TiNb5C5 (Cm), spin-orbit: if heavy / r²SCAN / electrical resistivity of a square nanowire 8 nm wide at 300 K (r2SCAN, with any SOC correction): 48.8 μΩ·cm
(011̄2) hexagonal Sb₂Te surface (P3̄m1, No. 164) / r2SCAN+rVV10 / E_surf: 0.46 J m-2
GaS (R3m) / HSE / theoretical electronic band gap: 2.36 eV [measured: GaS (3-layer polytype, R3m): band gap = 2.53 eV (nanostructure, optical)]
FeMn₂Ge (F4̄3m, No. 216) / time-dependent r2SCAN / energy loss at the strongest EEL peak by time-dependent density functional theory: 21.0 eV
Tb₂C₃N₆ (C2/m, No. 12) / rev-vdW-DF2 / V/N: 12.8 A^3/atom
Bi2(SeO3)2(SeO4) (C2/c) / r2SCANh / theoretical lowest direct bandgap: 5.04 eV / theoretical band-gap energy (incl. SOC): 4.47 eV / volumetric mass density: 6.02 g cm⁻³ / energy above the convex hull of competing phases: -22 meV/atom
LaNa₃O₃ (Pm3̄m, No. 221) / G0W0 with the Bethe-Salpeter equation (from r2SCAN) / theoretical optical gap E_opt from G_0W_0 plus the Bethe-Salpeter equation: 2.37 eV / lowest G₀W₀-BSE excitation energy at Q = 0: 2.37 eV / theoretical exciton binding energy included in the optical gap: 0.38 eV
Cu6Zn2Ge (P-1) / GGA-PBEsol / formation energy from the elements: -0.05 eV per atom
(010) dipotassium cyanamide surface (C2/m, No. 12) / r2SCAN+rVV10 / E_surf: 0.34 J m-2
RhPdB (Fdd2), (010) surface / r²SCAN / E_surf: 1.87 J m-2
langasite-type strontium niobium gallium silicate / r²SCAN / theoretical electronic band gap: 4.23 eV
InTi₃B (Pm3̄m, No. 221) / r²SCAN / shear modulus: 101 GPa / Young's modulus E: 241 GPa
(221) ZnCsI₃ surface (Cmc2₁, No. 36) / r2SCAN+rVV10 / E_surf: 0.20 J m-2
NiRe (P4/mmm, No. 123) / r²SCAN (remark: the magnetic order is undecided) / magnetic moment per atom: 0.14 μB per atom
Au₃BaSi (P4/nmm, No. 129) / r²SCAN / magnetic moment per atom: 0.00 μB per atom
NaCaBe₂B₂O₆F (Cc, No. 9) / r²SCAN / shear modulus: 57 GPa / Young's modulus E: 138 GPa
Gd5S7 (C2/m) / r2SCAN+rVV10 (remark: the magnetic order is undecided) / largest atomic magnetic moment: 6.98 μ_B / magnetization: 0.00 T / spin polarization ratio at the Fermi energy (absolute value): 0.00 % / energy change from FM to the most stable non-FM ordering: -9 meV per magnetic atom
silicon(II) sulfide (Pnma, No. 62) / r2SCAN+D4 / formation energy from the elements: -0.13 eV per atom
ZnNd₂Si₃ (Imm2, No. 44) / r²SCAN / formation energy from the elements: -0.76 eV per atom
monticellite (calcium magnesium orthosilicate) (Pnma, No. 62) / r²SCAN / high-frequency dielectric constant ε_∞ (r2SCAN): 2.75
Nb₂Ba₄O₉ (P321, No. 150), temperature: 300 / r²SCAN / phonon thermal conductivity along the c axis at 300 K from r2SCAN Boltzmann transport calculations: 1.58 W/(m·K) / increase in κ_L from natural abundance to isotopically pure at 300 K in r2SCAN: 0.74 %
Ho6WO12 (R-3) / HSE (remark: 4f moments left out) / magnetic moment per atom: 0.00 μB per atom
rocksalt barium monosulfide / time-dependent LDA / energy loss at the strongest EEL peak by time-dependent density functional theory: 24.1 eV
(101̄0) strontium hexagallate surface (P6₃mc, No. 186) / r²SCAN / ionization potential: 5.13 eV
KNiSbO4 (Cm) / Meep, on r2SCAN+U with the gap of HSE06 / polarization contrast ratio of the wire grid at a wavelength of 193 nm: 11.6 dB / wire-grid pass-axis transmission (193 nm): 51 %
SnZrSrBaO₆ (F4̄3m, No. 216) / DD-r2SCANH with spin-orbit coupling / theoretical electronic band gap: 7.31 eV
RhLaTeO₆ (P312, No. 149) / r2SCAN+rVV10 / V/N: 13.6 A^3/atom
ZnGeAsP (I2₁2₁2₁, No. 24), gap: HSE06, wavelength: 589, thickness: 500 / an independent-particle absorption spectrum (r2SCAN, shifted to HSE06's gap) / theoretical blueshift of the optical absorption onset from the electronic band gap: 0.19 eV / refractive index at 589 nm: 3.88 / birefringence at 589 nm: 0.055
WLuO₄ (P1̄, No. 2), temperature: 300 / Boltzmann equation in r2SCAN+U / κ_l,avg at T = 300 K from r²SCAN+U: 4.89 W/(m·K) / smallest principal value of the lattice thermal conductivity tensor at 300 K from the Boltzmann transport equation with r²SCAN+U: 4.39 W/(m·K) / κ_lat anisotropy ratio (max/min) at 300 K from BTE calculations using r2SCAN with a Hubbard U correction: 1.20 / mean fractional phonon linewidth ⟨Γ/ω⟩ at T = 300 K from r²SCAN+U: 1.9 % / coherence fraction κ_C/κ_L at 300 K (r2SCAN+U, BTE): 5.85 %
Ga₄NiDy (Cmcm, No. 63) / r²SCAN (remark: 4f moments left out) / magnetic moment per atom: 0.00 μB per atom
dolomite-type BaTi(BO3)2 (R-3) / Boltzmann equation in r2SCAN / Wigner coherence term as a fraction of the total lattice thermal conductivity at 300 K (r2SCAN, Boltzmann transport): 17.76 % / maximum-to-minimum directional phonon thermal conductivity ratio at 300 K from the r²SCAN functional: 3.75 / κ_lat along the lowest-conductivity axis (T = 300 K, r²SCAN): 0.97 W/(m·K) / mode-averaged phonon linewidth normalized by frequency at 300 K with the r2SCAN meta-GGA: 4.8 % / κ_l,avg (300 K, phonon BTE, r2SCAN): 2.74 W/(m·K)
copper(II) orthoarsenate (P1̄, No. 2) / r2SCAN+U / magnetic moment per atom: 0.00 μB per atom